Computed values

[GGA-PBE] AgTe [Pbca]: density = 6.93 g/cc, formation energy ΔEcp relative to the most competing phases = -1 meV/atom, cohesive energy of the solid = 2.52 eV per atom [measured: AgTe (empressite, Pnma): density 7.51 g/cm³ (natural massive mineral)]
[r²SCAN with spin-orbit coupling in second variation] trigonal Ta3MnFe2 [P-3m1]: r2SCAN m_orb at the site with the largest local moment = 0.040 μ_B
[PBE force theorem] monoclinic CuFeF6 [P21/c], transition: Curie: θCW (magnetic force theorem) = -165 K, force-theorem magnon bandwidth = 559 meV, magnon stiffness calculated with the force theorem = 1010 meV Å²
[r²SCAN+U+rVV10] PdV2Br6 [P-31m]: magnetization M = 0.0 μ_B/atom
[r²SCAN] tetragonal AcSI [P4/nmm]: E_f = -2.3 eV per atom
[derived from G₀W₀@HSE06] Cd(OH)2 [P-3m1], start: HSE06: band gap increase from HSE06 to G0W0 = 1.29 eV
[r²SCAN] MnCuZn2Sb2 [P-4m2]: density = 7.47 g/cc, formation energy ΔEcp relative to the most competing phases = 97 meV/atom, cohesive energy of the solid = 2.58 eV per atom, DOS at the Fermi level = 0.24 per eV per atom
[r²SCAN] orthorhombic EuOs2B2 [Fddd]: B0 = 187 GPa
[r²SCAN, harmonic] cubic potassium hexafluorotitanate [Fm-3m]: r2SCAN wavenumber of the lowest Γ-point optical phonon (negative when imaginary) = -32 1/cm, maximum Γ-point phonon frequency ω_max (r²SCAN, no non-analytic term correction) = 608 1/cm, r2SCAN frequency of the softest cell-doubling mode (imaginary shown as negative) = -28 1/cm, wavenumber of the largest imaginary mode at the r²SCAN level (written as negative, 0 if absent) = -32 1/cm, maximum phonon frequency (r2SCAN) = 677 1/cm [measured: K2TiF6 (trigonal, P-3m1): highest zone-centre phonon 614 cm⁻¹ (powder, Raman and INS)]
[r²SCAN+rVV10] tetragonal Li5Nd4C [I4mm] (remark: 4f moments left out; the magnetic order is undecided): maximum on-site magnetic moment = 0.15 μ_B, volume magnetization μ0M = 0.06 T, absolute spin polarisation at the Fermi level = 5 %, ferromagnetic stabilization energy relative to the lowest competing magnetic order = -3.2 meV per magnetic atom
[r²SCAN] hexagonal Cs2OsO4 [P-62m]: maximum on-site magnetic moment = 0.62 μ_B, volume magnetization μ0M = 0.00 T, ferromagnetic stabilization energy relative to the lowest competing magnetic order = -188 meV per magnetic atom
[the Bethe-Salpeter equation (on r²SCAN's bands)] tetragonal lithium beryllium phosphate [I-4]: lowest singlet exciton binding energy from the Bethe–Salpeter equation = 1.549 eV, first bright exciton energy above S1 = 0.000 meV, splitting between the lowest singlet and the first non-dark singlet = 0.000 meV, total oscillator strength of the lowest bright exciton = 0.70 per nm³, oscillator strength of the first bright exciton along its strongest polarization direction = 1.1 per nm³, ΔEST = 378.9 meV
[r²SCAN+rVV10] hexagonal lithium fluoride [P63/mmc]: density = 2.34 g/cc, cohesive energy of the solid = 4.42 eV per atom [measured: LiF (Fm-3m): cohesive energy 849 kJ/mol, or 4.4 eV per atom (298 K, enthalpy of atomization at 25 C); LiF (rock-salt, Fm-3m): density 2.6 g/cm³]
[r²SCAN+U] tetragonal CsNiFeF6 [P-4m2]: spin polarisation of the current along its most favourable direction = 0.0 %, largest altermagnetic band splitting = 0.00 eV, mean altermagnetic spin-splitting energy ⟨ΔE⟩ = 0.000 eV, E(lowest non-altermagnetic order) − E(lowest altermagnetic order) = 0.0 meV per magnetic atom
[r²SCAN] MgCdFe2S5 [P3m1]: magnetization M = 0.0 μ_B/atom
[r²SCAN+rVV10] tetragonal cesium lead iodide [P4/mbm]: volume per atom = 48 Å3/atom [measured: CsPbI3 (Pnma): volume 44.39 Å³/atom (293 K, diffraction)]
[r²SCAN+rVV10] rhombohedral Cs4Sn3Br12 [R-3m]: density = 4.40 g/cc, formation energy ΔEcp relative to the most competing phases = 15 meV/atom, cohesive energy of the solid = 3.04 eV per atom
[GGA-PBEsol] trigonal NaLi2YP2 [P-3m1]: mean sound velocity (Debye average) = 4.25 km/s, longitudinal sound velocity along the fastest direction = 7.01 km/s, minimum sound velocity over all directions = 3.12 km/s, polycrystalline specific acoustic impedance ρv_L = 18.4 MRayl, κ_min (Cahill, 300 K) = 1.01 W/m·K
[r²SCAN+U] calcite-type magnesium carbonate: calculated E_gap = 5.8 eV
[r²SCAN] cubic Cs2CeInCl6 [Fm-3m]: maximum on-site magnetic moment = 1.00 μ_B, volume magnetization μ0M = 0.03 T, ferromagnetic stabilization energy relative to the lowest competing magnetic order = 0.0 meV per magnetic atom
[r²SCAN] tetragonal BaCuN [P42/mmc]: magnetization M = 0.0 μ_B/atom
[a learned potential (on structures that it relaxed and DFT didn't)] triclinic LiCoP3O9 [P1], ion: Li, by: vacancy, directions: 1: activation energy for lithium migration by the vacancy mechanism along the most favourable path, from a machine-learned interatomic potential = 1.53 eV
[HSE] rhombohedral ZnIn2S4 [R3m]: calculated Eg^dir = 1.04 eV [measured: band gap 2.86 eV (300 K, direct, allowed, optical)]
[r²SCAN+rVV10] tetragonal ordered Rb0.5Li0.5MnBi [P4/nmm]: E_f = -0.3 eV per atom
[the learned potential PET-MAD, at its own relaxed structure and not DFT's] cubic Tl2HgF6 [F-43m]: average atomic volume calculated with a machine-learning force field (MLFF) = 19.40 Å3/atom, formation energy predicted by a machine-learning potential = -1.800 eV per atom, MLIP-predicted energy above the convex hull of competing phases = 29 meV/atom
[r²SCAN+U fit to orders] tetragonal KNiFeF6 [P4mm]: magnon bandwidth from energy mapping = 65 meV, Curie-Weiss temperature from energy mapping = -444 K, spin-wave velocity (total-energy mapping) = 19.9 km/s, molecular-field Néel point (fit to ordered spin states) = 432 K
[GGA-PBE] cubic Ca3Bi [Pm-3m]: volume per atom = 33 Å3/atom
[r²SCAN+rVV10] Ge2TeI2 [R-3m]: calculated E_gap = 1.3 eV
[HSE] rhombohedral GaAlO3 [R32]: calculated E_gap = 6.0 eV [measured: GaAlO3 (alloy, R-3c): band gap 6.45 eV (film, XPS energy-loss onset)]
[HSE] triclinic AgBe3AlTe5 [P1]: calculated Eg^dir = 3.03 eV, density = 5.23 g/cc, formation energy ΔEcp relative to the most competing phases = 34 meV/atom
[r²SCAN] trigonal ordered Rb0.75Li0.25SbO3 [P3]: magnetization M = 0.0 μ_B/atom
[GGA-PBE] hexagonal La3TiAs5 [P63/mcm]: E_f = -1.3 eV per atom